First-principles data

r2SCAN predicts that α-CsCl has a relative permittivity εr (electronic contribution, averaged over directions) of 2.701, an orientationally averaged refractive index in the long-wavelength limit of 1.644 and a Δn (ne − no) of 0.000. Experimentally, it has an electronic permittivity of 2.67 and a refractive index of 1.64 (cubic, single crystal, at 589 nm, 298 K).
PET-MAD-S 1.6 (machine-learned potential) predicts that Pb5S3Te2 (space group R-3m, No. 166) has an elastic stiffness constant C44 of 38.60 GPa, a Poisson's ratio (Hill) of 0.286, a longitudinal sound velocity vl (polycrystalline) of 3.240 km s⁻¹, an aggregate shear-wave velocity VS of 1.774 km s⁻¹ and a Debye temperature ΘD from the average sound velocity of 189.7 K.
LDA predicts that beta-Nb2N has an average DOS within approximately ±0.2 eV of the Fermi level of 0.385 states/eV per atom.
PBE predicts that Bi substituting for Sn in a sheet of SnMgTiTe4 (1 in 4) has a substitutional energy of 0.49 eV.
PBE predicts that CaAg (space group Cmcm) has an average DOS within approximately ±0.4 eV of the Fermi level of 0.532 states/eV per atom.
r2SCAN predicts that Mg3Zn2O5 (space group Immm, No. 71) has a volume per atom of 9.5 Å³ per atom.
r2SCAN gives the (101) facet of φ-AgIn2 (d_slab = 4.4 Å) a workfunction of 4.12 eV.
MACE-MPA-0 (machine-learned potential) gives the (101) facet of MnSi2 (space group I4/mcm, No. 140) (d_slab = 3.6 Å) an E_surf of 1.17 J/m^2.
PBE predicts that BaSrCd2As4O14 (space group P1, No. 1) (remark: doubtful: it includes the strain energy of another functional's geometry) has a mixing enthalpy with respect to P-1 BaCdAs2O7 and P-1 SrCdAs2O7 of 3.528 meV per atom.
PBEsol gives a (100) film of HfO2 (about 7 Å thick, with Se for the outermost O) (remark: doubtful) a workfunction of 3.91 eV.
HSE06@PBE predicts that the (11-20) facet of Zn2SeTe (space group R3m, No. 160) (d_slab = 6.3 Å) has a theoretical VBM–CBM gap of 2.54 eV. When bulk ZnSe0.5Te0.5 (alloy, F-43m) is measured, the band gap is 2.12 eV.
PBE0@PBE gives the (10-11) facet of ilmenite-type MgSiO3 (d_slab = 7.9 Å) a theoretical min. direct gap of 5.572 eV. In experiments on bulk MgSiO3 (enstatite, Pbca), the band gap is 8.8 eV (300 K, normal-incidence specular reflectance).
PBE predicts that the (010) surface of CoNiGeSi (space group Pmn21) (10.5 Å film) has a workfunction of 4.69 eV.
rSCAN gives fluorite-type CoSi2 an average DOS within approximately ±0.2 eV of the Fermi level of 0.321 states/eV per atom and an average electron speed at the Fermi level of 7.884 10⁵ m/s.
PBEsol gives Ca4HfZr3S12 (space group Pm) a density of 3.963 g/cc, a mean nearest-neighbor separation of 2.567 Å, a lattice constant a of 8.178 Å, a unit-cell parameter b of 3.691 Å, a lattice constant c of 13.84 Å and an angle between the a and c axes of the conventional cell of 90.09 °.
HSE06@PBE gives the (11-20) facet of HfSiC2 (space group P3m1, No. 156) (d_slab = 6.7 Å) a valence band maximum below the vacuum level of 4.13 eV.